When chalcopyrite InCuS<sub>2</sub> (I-42d, no. 122) is calculated with PET-OMAD-S (machine-learned potential), the modulus of rigidity (Hill average) is 22.35 GPa, the Young's modulus (Voigt–Reuss–Hill average) is 60.80 GPa, the C<sub>11</sub> is 87.87 GPa, the C<sub>12</sub> is 63.50 GPa, the C<sub>13</sub> is 65.07 GPa and the C<sub>33</sub> is 89.68 GPa.

We ran PET-OMat-S (machine-learned potential) on Al<sub>3</sub>InP<sub>2</sub>Sb<sub>2</sub> (P-4m2, no. 115) and found that its modulus of rigidity (Hill average) is 31.97 GPa, its Young's modulus (Voigt–Reuss–Hill average) is 80.98 GPa, its C<sub>11</sub> is 108.0 GPa, its C<sub>12</sub> is 23.90 GPa, its C<sub>13</sub> is 43.06 GPa and its C<sub>33</sub> is 84.19 GPa.

When InAuCo (Imma, no. 74) is calculated with PET-OMat-S (machine-learned potential), the modulus of rigidity (Hill average) is 43.03 GPa, the Young's modulus (Voigt–Reuss–Hill average) is 112.1 GPa, the VRH Poisson's ratio is 0.302, the polycrystalline longitudinal sound velocity is 3.732 km/s, the speed of sound (shear waves, polycrystal) is 1.987 km/s and the Debye temperature derived from elastic moduli is 248.5 K.

We ran MACE-MPA-0 (machine-learned potential) on ZrY<sub>2</sub>P<sub>3</sub> (I4/mmm, no. 139) and found that its modulus of rigidity (Hill average) is 73.77 GPa, its Young's modulus (Voigt–Reuss–Hill average) is 179.1 GPa, its C<sub>11</sub> is 192.3 GPa, its C<sub>12</sub> is 88.86 GPa, its C<sub>13</sub> is 28.09 GPa and its C<sub>33</sub> is 264.0 GPa.

We ran DFT (PBEsol) on ordered Sn<sub>0.25</sub>Si<sub>0.25</sub>Ge<sub>0.5</sub> (P-4m2, no. 115) and found that its modulus of rigidity (Hill average) is 39.67 GPa, its Young's modulus (Voigt–Reuss–Hill average) is 98.54 GPa, its C<sub>11</sub> is 120.6 GPa, its C<sub>12</sub> is 26.69 GPa, its C<sub>13</sub> is 43.61 GPa and its C<sub>33</sub> is 103.5 GPa.

When SnHfO3 (P21/m) is calculated with PET-OMAD-S (machine-learned potential), the modulus of rigidity (Hill average) is 54.11 GPa, the Young's modulus (Voigt–Reuss–Hill average) is 134.4 GPa, the VRH Poisson's ratio is 0.242, the polycrystalline longitudinal sound velocity is 4.435 km/s, the speed of sound (shear waves, polycrystal) is 2.586 km/s and the Debye temperature derived from elastic moduli is 352.9 K.

We ran SevenNet-0 (machine-learned potential) on PtNbTi<sub>2</sub> (Fm-3m, no. 225) and found that its modulus of rigidity (Hill average) is 10.14 GPa, its Young's modulus (Voigt–Reuss–Hill average) is 29.83 GPa, its C<sub>11</sub> is 182.8 GPa, its C<sub>12</sub> is 170.5 GPa, its C<sub>44</sub> is 14.15 GPa and its VRH Poisson's ratio is 0.471.

We ran PET-OMAD-S (machine-learned potential) on Zn<sub>2</sub>Ca<sub>2</sub>SiGe (P-6m2, no. 187) and found that its modulus of rigidity (Hill average) is 42.86 GPa, its Young's modulus (Voigt–Reuss–Hill average) is 101.7 GPa, its C<sub>11</sub> is 155.2 GPa, its C<sub>12</sub> is 29.53 GPa, its C<sub>13</sub> is 30.17 GPa and its C<sub>33</sub> is 54.56 GPa.

We ran PET-OMAD-S (machine-learned potential) on ordered Mg<sub>3</sub>In<sub>0.5</sub>Al<sub>0.5</sub> (Amm2, no. 38) and found that its modulus of rigidity (Hill average) is 17.27 GPa, its Young's modulus (Voigt–Reuss–Hill average) is 45.38 GPa, its VRH Poisson's ratio is 0.314, its polycrystalline longitudinal sound velocity is 4.776 km/s, its speed of sound (shear waves, polycrystal) is 2.489 km/s and its Debye temperature derived from elastic moduli is 298.6 K.

We ran PET-OMat-S (machine-learned potential) on TiCa<sub>2</sub>GeO<sub>6</sub> (Fm-3m, no. 225) and found that its modulus of rigidity (Hill average) is 104.2 GPa, its Young's modulus (Voigt–Reuss–Hill average) is 261.0 GPa, its C<sub>11</sub> is 310.9 GPa, its C<sub>12</sub> is 108.6 GPa, its C<sub>44</sub> is 106.2 GPa and its VRH Poisson's ratio is 0.253.

When Ti<sub>2</sub>HfSiC<sub>4</sub> (P3m1, no. 156) is calculated with PET-OMat-S (machine-learned potential), the modulus of rigidity (Hill average) is 47.96 GPa, the Young's modulus (Voigt–Reuss–Hill average) is 130.6 GPa, the C<sub>11</sub> is 242.1 GPa, the C<sub>12</sub> is 120.3 GPa, the C<sub>13</sub> is 130.4 GPa and the C<sub>33</sub> is 182.3 GPa.

We ran r2SCAN meta-GGA on Cu2GaBSe4 (I-4) and found that its modulus of rigidity (Hill average) is 40.10 GPa, its Young's modulus (Voigt–Reuss–Hill average) is 103.2 GPa, its ω<sub>max</sub>(Γ) of the simulation cell is 533.7 cm-1, its mixing energy relative to CuGaSe<sub>2</sub> and CuBSe<sub>2</sub> in the I-42d structure is 10.15 meV atom⁻¹, its VRH Poisson's ratio is 0.287 and its polycrystalline longitudinal sound velocity is 4.884 km/s.

We ran MACE-MPA-0 (machine-learned potential) on IrTa (Cmcm, no. 63) and found that its modulus of rigidity (Hill average) is 63.31 GPa, its Young's modulus (Voigt–Reuss–Hill average) is 176.3 GPa, its VRH Poisson's ratio is 0.392, its polycrystalline longitudinal sound velocity is 4.337 km/s, its speed of sound (shear waves, polycrystal) is 1.827 km/s and its Debye temperature derived from elastic moduli is 242.4 K.

When Co<sub>3</sub>TiB (Pm-3m, no. 221) is calculated with BEEF-vdW, the modulus of rigidity (Hill average) is 105.0 GPa, the Young's modulus (Voigt–Reuss–Hill average) is 269.9 GPa, the C<sub>11</sub> is 438.5 GPa, the C<sub>12</sub> is 95.95 GPa, the C<sub>44</sub> is 74.78 GPa and the VRH Poisson's ratio is 0.286.

We ran MEAM (force field) on MnFe3 (Pm-3m) and found that its modulus of rigidity (Hill average) is 46.34 GPa, its Young's modulus (Voigt–Reuss–Hill average) is 127.0 GPa, its C<sub>11</sub> is 193.3 GPa, its C<sub>12</sub> is 149.3 GPa, its C<sub>44</sub> is 75.91 GPa and its VRH Poisson's ratio is 0.371.

When SnV<sub>5</sub> (Cmmm, no. 65) is calculated with PET-OMat-S (machine-learned potential), the modulus of rigidity (Hill average) is 66.39 GPa, the Young's modulus (Voigt–Reuss–Hill average) is 175.5 GPa, the VRH Poisson's ratio is 0.322, the polycrystalline longitudinal sound velocity is 5.988 km/s, the speed of sound (shear waves, polycrystal) is 3.071 km/s and the Debye temperature derived from elastic moduli is 418.3 K.

We ran BEEF-vdW on AlGaSc<sub>2</sub>N<sub>4</sub> (P4/mmm, no. 123) and found that its modulus of rigidity (Hill average) is 146.4 GPa, its Young's modulus (Voigt–Reuss–Hill average) is 351.6 GPa, its C<sub>11</sub> is 426.5 GPa, its C<sub>12</sub> is 46.84 GPa and its C<sub>13</sub> is 122.0 GPa.

We ran PET-MAD-S 1.6 (machine-learned potential) on Ag2PbTiS2Se2 (C2) and found that its modulus of rigidity (Hill average) is 9.88 GPa, its Young's modulus (Voigt–Reuss–Hill average) is 26.88 GPa, its VRH Poisson's ratio is 0.360, its polycrystalline longitudinal sound velocity is 2.781 km/s, its speed of sound (shear waves, polycrystal) is 1.301 km/s and its Debye temperature derived from elastic moduli is 149.9 K.

When CdSe (Cmc2<sub>1</sub>, no. 36) is calculated with DFT (PBEsol), the modulus of rigidity (Hill average) is 14.84 GPa, the Young's modulus (Voigt–Reuss–Hill average) is 40.66 GPa, the VRH Poisson's ratio is 0.370, the polycrystalline longitudinal sound velocity is 3.579 km/s, the speed of sound (shear waves, polycrystal) is 1.624 km/s and the Debye temperature derived from elastic moduli is 179.0 K. Experiment gives CdSe (P63mc) a shear modulus of 15.29 GPa (polycrystal, 295 K, from pulse-echo speeds of sound), a Young's modulus of 50 GPa, a Poisson's ratio of 0.37, a longitudinal speed of sound of 3.86 km/s (single crystal, 300 K, piezoelectrically active mode) and a Debye temperature of 180 K. Experiment gives CdSe (hexagonal, class 6mm, P63mc) a transverse speed of sound of 1540 m/s (piezoelectrically stiffened shear mode v4D).

We ran SevenNet-0 (machine-learned potential) on MgRuGa (I4mm) and found that its modulus of rigidity (Hill average) is 35.41 GPa, its Young's modulus (Voigt–Reuss–Hill average) is 92.60 GPa, its C<sub>11</sub> is 158.4 GPa, its C<sub>12</sub> is 98.85 GPa, its C<sub>13</sub> is 53.44 GPa and its C<sub>33</sub> is 76.54 GPa.

When TaHfBa<sub>2</sub>O<sub>6</sub> (Fm-3m, no. 225) is calculated with SevenNet-0 (machine-learned potential), the modulus of rigidity (Hill average) is 73.47 GPa, the Young's modulus (Voigt–Reuss–Hill average) is 190.3 GPa, the C<sub>11</sub> is 281.6 GPa, the C<sub>12</sub> is 91.15 GPa, the C<sub>44</sub> is 61.71 GPa and the VRH Poisson's ratio is 0.295.

When WNbTa<sub>4</sub> (Amm2, no. 38) is calculated with PET-OMAD-S (machine-learned potential), the modulus of rigidity (Hill average) is 35.95 GPa, the Young's modulus (Voigt–Reuss–Hill average) is 101.3 GPa, the ω<sub>max</sub>(Γ) of the simulation cell is 203.9 cm-1, the mixing energy relative to Nb<sub>5</sub>W and Ta<sub>5</sub>W in the Cmmm structure is -1.010 meV atom⁻¹, the VRH Poisson's ratio is 0.408 and the polycrystalline longitudinal sound velocity is 3.804 km/s.

When In3Al2NSb4 (Imm2) is calculated with SevenNet-l3i5 (machine-learned potential), the modulus of rigidity (Hill average) is 15.94 GPa, the Young's modulus (Voigt–Reuss–Hill average) is 42.50 GPa, the VRH Poisson's ratio is 0.333, the polycrystalline longitudinal sound velocity is 3.509 km/s, the speed of sound (shear waves, polycrystal) is 1.754 km/s and the Debye temperature derived from elastic moduli is 191.1 K.

When GaCuSeTe (Cc, no. 9) is calculated with DFT (PBEsol), the modulus of rigidity (Hill average) is 28.56 GPa, the Young's modulus (Voigt–Reuss–Hill average) is 74.42 GPa, the VRH Poisson's ratio is 0.303, the polycrystalline longitudinal sound velocity is 4.144 km/s and the speed of sound (shear waves, polycrystal) is 2.204 km/s.

When HfLi<sub>2</sub>Ca<sub>2</sub>Se<sub>5</sub> (C2/m, no. 12) is calculated with MACE-MPA-0+D3(BJ) (machine-learned potential), the modulus of rigidity (Hill average) is 29.08 GPa, the Young's modulus (Voigt–Reuss–Hill average) is 72.84 GPa, the ω<sub>max</sub>(Γ) of the simulation cell is 450.9 cm-1, the VRH Poisson's ratio is 0.252, the polycrystalline longitudinal sound velocity is 4.163 km/s and the speed of sound (shear waves, polycrystal) is 2.396 km/s.

We ran PET-OMAD-S+D3(BJ) (machine-learned potential) on AlInCuLiTeS<sub>3</sub> (P1, no. 1) and found that its modulus of rigidity (Hill average) is 21.00 GPa, its Young's modulus (Voigt–Reuss–Hill average) is 56.08 GPa, its ω<sub>max</sub>(Γ) of the simulation cell is 434.8 cm-1, its mixing energy relative to LiCuInAlTe<sub>4</sub> and LiCuInAlS<sub>4</sub> in the I-4 structure is 20.36 meV atom⁻¹, its VRH Poisson's ratio is 0.336 and its polycrystalline longitudinal sound velocity is 4.453 km/s.

We ran PET-OMat-S (machine-learned potential) on Cu3PSe4 (P-43m) and found that its modulus of rigidity (Hill average) is 27.74 GPa, its Young's modulus (Voigt–Reuss–Hill average) is 72.86 GPa, its C<sub>11</sub> is 89.26 GPa, its C<sub>12</sub> is 52.98 GPa, its C<sub>44</sub> is 36.87 GPa and its VRH Poisson's ratio is 0.313.

We ran PET-MAD-S 1.6+D3(BJ) (machine-learned potential) on ordered HfS<sub>1.5</sub>Se<sub>0.5</sub> (C2/m, no. 12) and found that its modulus of rigidity (Hill average) is 19.43 GPa, its Young's modulus (Voigt–Reuss–Hill average) is 48.85 GPa and its VRH Poisson's ratio is 0.257.

When Ti8Pd (I4/mmm) is calculated with EAM (force field) (remark: doubtful: it relaxed to a cell whose proportions differ from the given one's by over 8%), the modulus of rigidity (Hill average) is 30.11 GPa, the Young's modulus (Voigt–Reuss–Hill average) is 83.45 GPa, the C<sub>11</sub> is 129.1 GPa, the C<sub>12</sub> is 118.2 GPa, the C<sub>13</sub> is 118.7 GPa and the C<sub>33</sub> is 127.6 GPa.

When InCuPtTi (F-43m, no. 216) is calculated with PET-OMat-S (machine-learned potential), the modulus of rigidity (Hill average) is 28.81 GPa, the Young's modulus (Voigt–Reuss–Hill average) is 81.00 GPa, the C<sub>11</sub> is 150.4 GPa, the C<sub>12</sub> is 139.3 GPa, the C<sub>44</sub> is 71.60 GPa and the VRH Poisson's ratio is 0.406.

We ran MACE-MPA-0 (machine-learned potential) on SrGeSn2O6 (Imm2) and found that its modulus of rigidity (Hill average) is 47.98 GPa, its Young's modulus (Voigt–Reuss–Hill average) is 126.0 GPa, its VRH Poisson's ratio is 0.313, its polycrystalline longitudinal sound velocity is 5.483 km/s, its speed of sound (shear waves, polycrystal) is 2.858 km/s and its Debye temperature derived from elastic moduli is 395.4 K.

When TaCdN<sub>2</sub> (P4/mmm, no. 123) is calculated with PET-OMat-S (machine-learned potential), the modulus of rigidity (Hill average) is 102.1 GPa, the Young's modulus (Voigt–Reuss–Hill average) is 267.6 GPa, the C<sub>11</sub> is 363.7 GPa, the C<sub>12</sub> is 166.1 GPa, the C<sub>13</sub> is 161.2 GPa and the C<sub>33</sub> is 416.8 GPa.